Computed values

When a (010) slab of zirconium germanate [Cmmm] (13.5 Å thick film) is calculated with HSE06@PBE, the calculated energy gap is 3.01 eV. When Sn3Ge5S3Se5 [Pm] is calculated with rev-vdW-DF2, the a is 8.820 angstrom, the unit-cell parameter b is 3.922 angstrom, the cell parameter along the c axis is 11.94 angstrom, the crystal density is 5.229 g/cm3, the average nearest-neighbor distance is 2.583 angstrom and the β (conventional cell) is 111.4 deg. When a (10-10) slab of In2BiTe3 [P-3m1] (15.3 Å thick film) is calculated with PBEsol, the average nearest-neighbor distance is 3.032 angstrom, the separation of the film's two opposite outermost atomic planes is 13.85 angstrom and the shortest nearest-neighbor distance is 2.953 angstrom. When Th4O4Se3S [I4mm] is calculated with PBEsol, the K0 is 134 GPa. When CdSnGe2Te2 [R3m] is calculated with PBE+D3(BJ), the formation energy is 0.00 eV per atom. We ran HSE06 on a free-standing 2D crystal of Na2ReI4Br2 and found that its magnetic moment is 0.33 μB/atom. When a (0001) slab of dhcp palladium (6.8 Å thick film) is calculated with optB88-vdW, the E_surf is 1.59 J m⁻². Experiment gives Pd (fcc, Fm-3m) a mean surface energy of 2.1 J/m². When a (10-10) slab of hexagonal close-packed technetium (9.4 Å thick film) is calculated with vdW-DF, the DOS near EF (about ±0.2 eV) is 1.194 states/eV per atom. When L10 iron platinum [P4/mmm] is calculated with PBE, the magnetic moment is 1.63 μB/atom. In experiments on FePt (P4/mmm), the net moment is 1.7 μB/atom. We ran PBEsol on Cl_{C} in TiNbCN [R3m] (doped with 25% chlorine) and found that its DOS near EF (about ±0.4 eV) is 0.420 states/eV per atom. When L12 Ni3Fe [Pm-3m] is calculated with LDA, the DOS near EF (about ±0.2 eV) is 0.798 states/eV per atom, the avg. Fermi velocity vF is 2.989 10⁵ m/s, the spin polarization near EF is -59.75 % and the maximum spin magnetic moment on a single atom is 2.737 μB. In the lab, it shows an ordered moment of 2.97 μB (Cu3Au type, for Fe, ordered, neutron diffraction). When the (110) surface of cubic BAs [F-43m] (6.8 Å film) is calculated with PBEsol, the calculated smallest direct gap is 1.554 eV. Measurements on bulk BAs (zinc blende, F-43m) find a smallest direct gap of 4.12 eV (300 K, spectroscopic ellipsometry). When a free-standing 2D crystal of 2H-tungsten disulfide [P6_3/mmc] (layer count 1) is calculated with HSE06, the calculated energy gap is 2.36 eV. As measured, WS2 (2H monolayer, P63/mmc) has an optical gap of 1.95 eV (monolayer, film, 280 K, photoluminescence). We ran LDA on a (001) slab of γ-stannous fluoride (12.4 Å thick film) and found that its calculated energy gap is 3.41 eV. We ran PBE on a neutral N vacancy (site 1 of 8) in GeSi5N8 [Pm] (28-atom cell, from the pure elements) (remark: doubtful) and found that its defect formation enthalpy ΔHf is 4.88 eV. When a (001) slab of rock-salt scandium nitride (13.4 Å thick film) is calculated with LDA, the DOS near EF (about ±0.2 eV) is 0.019 states/eV per atom. When a free-standing 2D crystal of arsenic trioxide [P2_1/c] (layer count 1) is calculated with HSE06@PBE, the ionisation energy is 7.04 eV. When V_{Ni}^{×} in Pt3NiAl4 [R3] (32-atom simulation cell, with respect to the elemental phases) is calculated with PET-OMat-S (machine-learned potential), the defect formation enthalpy ΔHf is 1.20 eV. When N_{C}^{×} in Ti4C3N [Pm-3m] (32-atom simulation cell, with respect to the elemental phases) is calculated with PBEsol, the defect formation enthalpy ΔHf is -2.09 eV. When a free-standing 2D crystal of Pb2SeSO6 is calculated with HSEsol (remark: doubtful), the ionisation energy is 6.72 eV. We ran r²SCAN+rVV10 on V_{P}^{×} (site 5 of 6) in AlBP2 [P3m1] (48 atoms per supercell) and found that its calculated gap between the highest occupied and lowest unoccupied levels is 0.000 eV. When a (11-20) slab of copper indium oxide [P3m1] (7.0 Å thick film) is calculated with r²SCAN, the E_surf is 0.70 J m⁻². When V_{Se}^{×} (site 1 of 3) in Ga8Te4Se3S [P3m1] (48 atoms per supercell) is calculated with HSE06@PBE, the calculated max. energy gap near EF is 0.730 eV and the calculated gap between the highest occupied and lowest unoccupied levels is 0.730 eV. We ran vdW-DF-cx on CuGaIBr3 [Cm] and found that its volume is 26.8 Å³ per atom. When the (110) surface of TlBi [F-43m] (19.4 Å film) is calculated with r²SCAN, the separation of the film's two opposite outermost atomic planes is 17.54 angstrom and the shortest nearest-neighbor distance is 2.963 angstrom. We ran PET-OMat-S (machine-learned potential) on NbMoN2 [P-6m2] and found that its isotropic shear modulus μ (Hill approximation) is 154.2 GPa, its aggregate Young's modulus Y (VRH) is 398.4 GPa, its C11 is 500.7 GPa, its C12 is 226.2 GPa, its C13 is 219.7 GPa and its C33 is 531.6 GPa. We ran AM05 on Hf substituting for Ti (site 2 of 2) in KLaTi2O6 [Cm] (1 in 6) (remark: doubtful: it includes the strain energy of another functional's geometry) and found that its substitutional energy is -1.04 eV. We ran MACE-MPA-0 (machine-learned potential) on CdHg4S5 [I-4m2] (remark: without LO-TO splitting) and found that its highest Γ-point phonon frequency is 251 1/cm. When a (111) slab of lutetium dihydride (thickness ~14 Å, I replacing the outermost H atoms) is calculated with PBE, the E_vac − EF is 3.45 eV. When a (101) slab of theta-Al2Cu [I4/mcm] (3.8 Å thick film) is calculated with PET-OMat-S (machine-learned potential), the E_surf is 1.09 J m⁻². When N_{O} in cadmium oxide [P4_2/mnm] (site fraction 1/16) is calculated with PBE, the calculated gap between the highest occupied and lowest unoccupied levels is 0.000 eV. When 4Hb-tantalum diselenide [P6_3/mmc] is calculated with r²SCAN (remark: doubtful), the DOS near EF (about ±0.4 eV) is 0.509 states/eV per atom.